## RbLaO₂ [No. 166], N_O, site fraction 1/14
DFT (PBE) results
calculated max. energy gap near EF: 2.221 eV
calculated occupied-unoccupied gap: 0.392 eV

## Au, (311) surface slab, about 12 Å thick, with iron in place of the outermost gold
DFT (PBE) results
average nearest-neighbor distance: 2.742 Å
separation of the outermost nuclei along the surface normal: 10.24 Å
distance from a substituted site to the nearest host atom in the film: 2.629 Å

## Ti₄FeCo₅Ga₂ [No. 38]
DFT-LDA results
remark: doubtful: it includes the strain energy of another functional's geometry
formation energy from the elements: -0.43 eV atom⁻¹

## V₂SbTeS [No. 11]
DFT (PBEsol) results
calculated energy gap: 0.00 eV

## NbWSe₄ [No. 187], V_W (q = 0), supercell of 24 atoms
rev-vdW-DF2 results
DOS within ~0.4 eV of EF: 0.700 states/eV per atom

## Sb₂Se₃ [No. 62], free-standing 2D crystal, 4-layer
PBE+D3(BJ) results
ionization energy: 4.98 eV
expt.: Sb2Se3 (orthorhombic, Pbnm setting, Pnma): ionisation energy = 5.13 eV ((100) face, XPS valence band edge and secondary electron cut-off)

## LiAl [No. 141], Au_Li, biaxial ε∥ = -0.75% on (001), doping level 1/16
DFT (PBEsol) results
a-axis lattice constant: 4.436 Å
unit cell dimension c: 6.391 Å
mean distance between the dopant and its 8 nearest neighbours: 2.712 Å
change in average atomic volume: 0.217 %

## ZrTa₄C₅ (010) surface [No. 71], slab thickness = 4.5 Å
PET-OMAD-S (machine-learned potential) results
surface energy σ: 1.78 J m⁻²

## InAlAsSb [No. 160], Ga_In, site fraction 1/7
PET-OMat-S (machine-learned potential) results
substitution energy: -0.04 eV

## Li₇Au₂N₃ [No. 166]
revPBE+D3 results
calculated energy gap: 0.39 eV

## ZrSnO₄ [No. 14]
DFT-LDA results
G_Hill: 100.5 GPa
E_VRH: 264.2 GPa
Poisson's ratio (Hill): 0.314
isotropic aggregate VP: 7.361 km/s
vt (polycrystal): 3.831 km/s
Debye temperature from elastic wave velocities: 572.7 K

## ZnGeCSe [R3m], Br substituting for Se, 1 in 7
PET-OMAD-S (machine-learned potential) results
substitution energy: -0.04 eV

## RuCoCu₂ (112̄0) surface [No. 156], slab thickness = 5.1 Å
DFT (PBEsol) results
surface energy σ: 2.49 J m⁻²

## AuBeSb [No. 36], Mg_Au, site fraction 1/8
DFT (PBEsol) results
DOS within ~0.4 eV of EF: 0.207 states/eV per atom

## Al2InGaN3As [Amm2]
DFT (PBEsol) results
V/N: 14.4 Å³/atom

## CaZrO₃ [No. 156]
DFT (PBE) results
frequency of the lowest Γ-point optical mode (negative values denote imaginary frequencies): 164.0 cm-1

## SiGe₅N₈ [No. 6], V_Ge (q = 0) (site 4 of 5), supercell of 42 atoms
vdW-DF-cx results
net spin magnetisation per cell: 4 μB
highest spin moment of any atom: 0.829 μB

## wurtzite CdSe [P63mc]
HSE06@PBE results
calculated minimum direct energy gap: 1.304 eV
expt.: band gap = 1.74 eV (hexagonal)

## ScAlN2 [P4/mmm]
HSEsol results
calculated energy gap: 1.78 eV

## WCrB8 [C2/m], neutral B vacancy (site 1 of 4), 30-atom cell
DFT (PBE) results
mean radial displacement of the defect's first coordination shell (positive outward): 0.042 Å
maximum atomic displacement in the host lattice: 0.086 Å

## CoAg₂Sn₂ [No. 187]
DFT (PBEsol) results
bulk elastic modulus: 112 GPa

## Al₅Ga₃PAs₇ [No. 8]
GFN1-xTB (tight binding) results
V/N: 22.4 Å³/atom

## WSSe [P-3m1], sheet, 1 layer
HSEsol results
calculated energy gap: 2.39 eV
expt.: WSSe (P3m1): optical gap = 1.84 eV (film, 1 layer, photoluminescence band centre)

## TiNiSi₂ [No. 59], Ti_Ni (q = 0), supercell of 32 atoms
DFT (PBEsol) results
mean radial displacement of the defect's first coordination shell (positive outward): 0.046 Å
maximum atomic displacement in the host lattice: 0.382 Å

## SnSi5Ge5C [Pm]
PET-MAD-S 1.6 (machine-learned potential) results
isotropic aggregate VP: 5.766 km/s
vt (polycrystal): 3.305 km/s
Debye temperature from elastic wave velocities: 401.1 K

## L12 AgAu₃
MACE-MPA-0 (machine-learned potential) results
V/N: 18.0 Å³/atom

## TiWRh₂ [No. 123]
r2SCAN meta-GGA results
DOS within ~0.4 eV of EF: 0.802 states/eV per atom

## GaAlAsSb [No. 160]
PET-OMat-S (machine-learned potential) results
elastic stiffness c44: 27.99 GPa

## B1 PbSe (110) surface, slab thickness = 19.8 Å
DFT (PBE) results
electron affinity: 4.21 eV
expt.: PbSe (Fm-3m): electron affinity = 4.2 eV

## TiSi [No. 65], In_Si, biaxial ε∥ = +0.8% on (010), doping level 1/16
optB88-vdW results
remark: doubtful: it includes the strain energy of another functional's geometry
substitution energy: 1.22 eV

## CaAg [No. 63]
DFT (PBE) results
a-axis lattice constant: 4.117 Å
unit-cell parameter b: 11.36 Å
unit cell dimension c: 4.687 Å
expt.: a = 4.052, b = 11.447, c = 4.644 Å (single crystal, single-crystal X-ray diffraction, on the paper's own axes)

## ZnCd3O4 [Pm-3m]
optB88-vdW results
remark: doubtful: the cell and its end members may not have kept one structure
mixing enthalpy with respect to Fm3̄m CdO and Fm3̄m ZnO: 72.65 meV per atom